{"compound": "HfZrO₂Se₂", "space_group": "Pmm2", "system": "at 4 GPa", "method": "HSE06@PBE", "computed Eg (direct) [eV]": 1.833}
{"compound": "Al4Ti3O12", "space_group": "R-3", "method": "HSE06 hybrid DFT", "computed Eg (direct) [eV]": 4.439}
{"compound": "ScAl₂Ga₂N₅", "space_group": "I4̄m2", "system": "+1% biaxial strain in the (001) plane", "method": "LAK", "computed Eg (direct) [eV]": 3.311}
{"compound": "Li2BaSiO4", "space_group": "I-42m", "system": "+2% biaxial strain in the (100) plane", "method": "evGW@r2SCAN", "computed Eg (direct) [eV]": 7.786, "median of the energy distribution of optical transitions [eV]": 14.20}
{"compound": "ZnGa2SnO6", "space_group": "R3", "method": "r2SCAN meta-GGA", "computed Eg (direct) [eV]": 2.573}
{"compound": "AgBi₂S₃F", "space_group": "P2₁/m", "method": "r2SCAN meta-GGA", "computed Eg (direct) [eV]": 1.537}
{"compound": "Pb₃CdSe₄", "space_group": "P4/mmm", "method": "HSE06 hybrid DFT", "computed Eg (direct) [eV]": 0.726}
{"compound": "C₃H₅N₉", "space_group": "P1̄", "system": "+3% biaxial strain in the (001) plane", "method": "HSEsol", "computed Eg (direct) [eV]": 4.786, "harmonic average of the effective mass of holes over crystal directions [mₑ]": 5.349}
{"compound": "Zn₂Sn₂P₃Sb", "space_group": "C2", "method": "HSE06 hybrid DFT", "computed Eg (direct) [eV]": 1.027}
{"compound": "MgB₂GeO₆", "space_group": "R3̄", "method": "GW (G0W0 from r2SCAN)", "computed Eg (direct) [eV]": 7.885}
{"compound": "ZnCd₇SeTe₇", "space_group": "Pmm2", "method": "M06", "computed Eg (direct) [eV]": 1.688}
{"compound": "Th3P4-type hafnium(IV) nitride", "system": "-2.4% uniaxial strain along [111]", "experimental value": "unstrained Hf3N4 (I-43d): band gap = 2.05 eV (soft X-ray absorption and emission spectroscopy)", "method": "HISS", "computed Eg (direct) [eV]": 2.436, "harmonic average of the effective mass of holes over crystal directions [mₑ]": 0.524, "strain energy [meV atom⁻¹]": 6.443, "uniaxial stress (+ tensile, − compressive) [GPa]": -8.171}
{"compound": "Al₆Se₅S", "space_group": "P3m1", "system": "at 2 GPa", "method": "revPBE0", "computed Eg (direct) [eV]": 3.858}
{"compound": "SrAl2S4", "space_group": "I422", "method": "HSE06 hybrid DFT", "computed Eg (direct) [eV]": 5.031, "Voigt–Reuss–Hill shear modulus [GPa]": 23.49, "VRH Young's modulus [GPa]": 58.27, "C11 [GPa]": 55.52, "C12 [GPa]": 22.51, "C13 [GPa]": 17.83}
{"compound": "tin(II) bromide", "space_group": "Pnma", "experimental value": "band gap = 3.4 eV (powder, 300 K, diffuse reflectance)", "method": "HSE12s", "computed Eg (direct) [eV]": 3.130}
{"compound": "Sr3SiH2", "space_group": "Cmcm", "method": "ωB97X", "computed Eg (direct) [eV]": 4.625}
{"compound": "Ba₃CaO₄", "space_group": "Cmmm", "method": "PBE0", "computed Eg (direct) [eV]": 3.925}
{"compound": "cesium silver bismuth chloride double perovskite", "system": "-1.5% biaxial strain in the (001) plane", "method": "GLLB-SC", "computed Eg (direct) [eV]": 4.177}
{"compound": "C₆H₄INO₂", "space_group": "P1̄", "system": "at 1.5 GPa", "method": "HSE06+D3", "computed Eg (direct) [eV]": 3.370}
{"compound": "LiCo₂IO₆", "space_group": "R3", "method": "N12-SX", "computed Eg (direct) [eV]": 2.692}
{"compound": "ZnSnP14", "space_group": "Pnma", "experimental value": "band gap = 1.6 eV", "method": "WC", "remark": "doubtful: the k-points may have missed a band edge, or a crossing of bands", "computed Eg (direct) [eV]": 0.937}
{"compound": "4H-ZnS", "space_group": "P63mc", "system": "-0.5% biaxial strain in the (11-20) plane", "experimental value": "unstrained ZnS (4H, P63mc): band gap = 3.85 eV", "method": "HSE06 hybrid DFT", "computed Eg (direct) [eV]": 3.390, "median of the energy distribution of optical transitions [eV]": 7.726, "mean in-plane stress (negative in compression) [GPa]": -0.620}
{"compound": "MgZn₆Te₇", "space_group": "R3m", "system": "+0.75% biaxial strain in the (11-20) plane", "method": "HSE06 hybrid DFT", "computed Eg (direct) [eV]": 2.183}
{"compound": "post-aragonite barium carbonate", "method": "M08-HX", "computed Eg (direct) [eV]": 9.513}